Simulation summary

According to HSE06, Ir2AlGaO8 (Imm2) has an energy of formation of -1.39 eV per atom.
According to PBEsol, Fe2Pt4Pd3(001) (C2/m) (film thickness 15.4 Å) (remark: doubtful: the result may have an error that comes from the set-up or the analysis) has a largest spin moment on one atom of 3.260 μB.
At the HSE06+D3(BJ) level, a two-dimensional crystal of HgVO3 (P-1) (2-layer) shows an ionization potential of 8.12 eV.
According to r²SCAN+SOC, RhPt2Ga2(0001) (P-3m1) (film thickness 10.4 Å) has a surface energy of 1.44 J/m².
According to r²SCAN+D3(BJ), In2GaTeSe2 (Cm) has a mean electron mass of 0.12 electron masses.
At the rev-vdW-DF2 level, TaPd5Al4(101) (P4/mmm) (film thickness 11.6 Å) shows a density of states within about 0.2 eV of the Fermi level of 0.541 states/eV per atom.
According to BEEF-vdW, the Zn_Al defect in CaF2-type PtAl2 (site fraction 1/16) has a substitution energy of 0.74 eV.
At the DSH level, the Fe_Ta defect (site 2 of 2) in β-BiTaO4 (Fe doping level: 12.5%) (remark: doubtful) shows a calculated widest gap near the Fermi level of 2.521 eV. Experiment gives undoped BiTaO4 (P-1) a band gap of 2.77 eV (powder, UV-visible diffuse reflectance).
According to r²SCAN, Cd5HgSe4Te2 (P3m1) has a lattice constant a of 4.450 Å and a lattice constant c of 21.80 Å.
At the HSE06 level, FeCo3Ge(001) (Cmcm) (film thickness 7.9 Å) (remark: doubtful: it includes the strain energy of another functional's geometry) shows a surface energy of 1.89 J/m².
According to r²SCAN+rVV10, the Ru_Zr defect in ZrSe3 (P2_1/m) (site fraction 1/8) has a calculated widest gap near the Fermi level of 0.624 eV and a calculated gap between filled and empty levels of 0.624 eV. Measurements on undoped ZrSe3 (ZrSe3 type, P21/m) find an optical gap of 1.25 eV.
According to HSE06, the neutral Va_Ga defect (13-fold site) in LaRh2NiGa4 (R-3m) (32-atom cell, chemical potentials of the pure elements) (remark: doubtful: it includes the strain energy of another functional's geometry) has a defect formation energy of 1.92 eV.
According to r²SCAN, Hf6MnZn5(001) (Immm) (film thickness 20.5 Å) has a density of states within about 0.2 eV of the Fermi level of 0.592 states/eV per atom.
According to rVV10, a two-dimensional crystal of YSI (Pmmn) (2-layer) has a mean electron mass of 0.57 electron masses.
At the TM level, MoReS4 (Pc) (remark: doubtful: it includes the strain energy of another functional's geometry) shows an energy of formation of -0.68 eV per atom.
According to HSE06, the (100) surface of Mg2LaZn2 (I4/mmm) (8.6 Å film) has a work function of 3.26 eV.